According to r²SCAN, zinc-blende GeSi in F-43m (ordered model) has a unit-cell parameter a of 5.553 angstrom.
According to r2SCAN+rVV10, rutile TiO₂ with 2 Al_Ti and 1 V_O per 8-f.u. cell (lowest arrangement found, (110) film strained 50% of the way to the lattice of MoO2, space group Cm, the ideal rutile cell's axes a ≤ b) (remark: not checked against measurements) has a unit cell parameter a of 4.626 angstrom, a unit-cell edge length b of 4.626 angstrom, a c-axis length of 2.868 angstrom, a formula unit volume Vfu of 30.69 Å3 and a largest deviation of α, β or γ from 90° of 0.5 deg.
According to HSE, Hf₀.₅Zr₀.₅O₂ (Pca2₁) doped with C at 6.25% of the cation sublattice (stress-free, one quasi-random Hf15Zr15C2O64 cell) (remark: not checked against measurements) has an a lattice parameter of 5.255 angstrom, a cell parameter b of 5.058 angstrom and a unit-cell parameter c of 5.072 angstrom.
According to r²SCAN, wurtzite AlN with Mg on 12.5% of the cation sites and Mo on 4.17% of the cation sites (stress-free, one quasi-random Al40Mg6Mo2N48 cell) (remark: not checked against measurements) has an a lattice parameter of 3.160 angstrom and a unit-cell parameter c of 5.001 angstrom.
At the GGA-PBEsol level, wurtzite-structure AlN with 16.7% of its cation sites occupied by Y (stress-free, one quasi-random Al40Y8N48 cell) (remark: not checked against measurements) shows an a lattice parameter of 3.230 angstrom and a unit-cell parameter c of 5.072 angstrom.
According to RPBE, Al in Fm3̄m has a unit-cell parameter a of 4.066 angstrom. In the lab, it shows a = 4.03 Å (0 K).
According to RPBE, CrB-type TaB (axes c < a < b) has a unit-cell parameter a of 3.308 angstrom, a cell parameter along the b axis of 8.759 angstrom and a c-axis length of 3.179 angstrom. Experimentally, it has a = 3.279, b = 8.67, c = 3.155 Å (polycrystal, X-ray diffraction, on the paper's own axes).
According to r²SCAN, zinc blende Al0.83Sc0.17N with compensating vacancies on 4.17% of the cation sites and compensating vacancies on 4.17% of the N sites (stress-free, one quasi-random Al38Sc8N46 cell) has an a lattice parameter of 4.465 angstrom.